DFT results

Ag in Fm-3m, at 20 GPa
functional: PBEsol
atomic volume: 14.8 Å3/atom
experimental value: Ag (Fm-3m) at ambient pressure: volume = 17.06 Å³/atom (diffraction)

hexagonal close-packed potassium
functional: r2SCAN
density of states within about 0.2 eV of the Fermi energy: 0.688 states/eV per atom
average Fermi velocity: 8.572 10⁵ m/s

Al2ScN3 in P3m1, #156, under uniaxial strain of +1% in the [0001] direction
functional: PBE0
calculated minimum direct band gap: 5.061 eV

rock-salt SrSe in Fm-3m
functional: PBEsol
calculated minimum direct band gap: 2.629 eV
experimental value: smallest direct gap = 4.47 eV (single crystal, optical spectra)

ε-dititanium nitride, biaxial ε∥ = +2.4%, (001) plane
functional: LDA
atomic volume: 12.3 Å3/atom
experimental value: unstrained Ti2N (P42/mnm): volume = 12.37 Å³/atom (diffraction)

α-quartz SiO2 in P3121, +1.2% biaxial strain in the (0001) plane
functional: r2SCAN
calculated minimum direct band gap: 6.692 eV
experimental value: unstrained SiO2 (P42/mnm): optical gap = 8.75 eV (single crystal, 290 K, optical absorption threshold)

lithium zinc phosphide in F-43m, #216, under uniaxial strain of -0.5% in the [001] direction
functional: LDA
strain energy Es: 0.141 meV atom⁻¹
uniaxial stress (tension positive): -0.620 GPa

TiWIrCu in P4mm
functional: PET-OMAD-S (machine-learned potential)
atomic volume: 14.3 Å3/atom